With MACE-MPA-0 (machine-learned potential), we obtain for cadmium metastannate (No. 12) (-1% biaxial strain in the (001) plane) a volume of 14.4 Å³/atom.

With PET-MAD-S 1.6 (machine-learned potential), we obtain for Ge2N2O (Imm2) (+1.5% uniaxial strain along [010]) a volume of 13.9 Å³/atom. Measurements on unstrained Ge2N2O (Cmc21) find a volume of 13.68 Å³/atom (diffraction).

With r²SCAN, we obtain for manganese metagermanate (No. 161) (remark: not the ground state) a volume of 9.9 Å³/atom. As measured, MnGeO3 (Pbca) has a volume of 12.07 Å³/atom (diffraction).

Calculations on willemite-II silicon nitride (No. 220) (-1.5% biaxial strain in the (001) plane, other dimensions held) with PBE0 yield a calculated smallest direct gap of 6.559 eV. When unstrained Si3N4 (c (cubic), Fd-3m) is measured, the band gap is 4.8 eV.